DFT results

BaGe₂P₂ in No. 105, (101) slab, outermost layer Ba₂Ge, subsurface BaP₄, from the bulk band edges | DFT-HSE06 | electron affinity χ: 2.54 eV
Y₇ScO₁₂ in No. 15, (110) slab, outermost layer YO₃, subsurface Y₂O₃, from the bulk band edges | DFT-r2SCAN | electron affinity χ: 0.52 eV
SrNi(SeO4)2 in R-3, (11-212) surface, ending in O (out of SrNiSe2O6) over O, SrNiSe2O5 (out of SrNiSe2O6) and O, from the bulk band edges | r²SCAN+U | electron affinity χ: 4.37 eV
Ge3Si13 in P1, (-211) surface, ending in GeSi7 over Ge2Si6, from the bulk band edges | DFT-r2SCAN | electron affinity χ: 4.39 eV
MgNb₃O₈ in No. 8, (010) slab, outermost layer a half-occupied layer of MgNb₃O₈, subsurface MgNb₃O₈, from the bulk band edges | DFT-r2SCAN | electron affinity χ: 3.65 eV
Sr2AgIrO6 in P-1, (001) surface, ending in O over O and AgIrO, from the bulk band edges | DFT-r2SCAN | electron affinity χ: 5.73 eV
NaCl-type SrTe, (100) slab, outermost layer SrTe, subsurface SrTe, from the bulk band edges | r²SCAN+rVV10 | electron affinity χ: 2.65 eV; vs expt.: SrTe (Fm-3m): electron affinity = 2.4 eV (temperature dependence of conductivity and thermionic emission)
AgIn₂AsS₂ in No. 119, (116) slab, outermost layer AgIn₂AsS₂, subsurface AgIn₂AsS₂, from the bulk band edges | DFT-HSE06 | electron affinity χ: 4.94 eV
BaCr(PO₄)₂ in No. 12, (112̄) slab, outermost layer O, subsurface O and 2 O, from the bulk band edges | DFT-HSE06 | electron affinity χ: 6.79 eV
AgCuInGaTe₄ in No. 82, (001) slab, outermost layer a half-occupied layer of Te, subsurface CuIn, from the bulk band edges | r²SCAN+rVV10 | electron affinity χ: 3.96 eV
SrAg2SiSe2S2 in C2, (100) surface, ending in Ag over SeS, from the bulk band edges | DFT-r2SCAN | electron affinity χ: 3.72 eV
ordered CuInSe₀.₅S₁.₅ in No. 5, (001) slab, outermost layer Cu, subsurface S, from the bulk band edges | DFT-HSE06 | electron affinity χ: 4.76 eV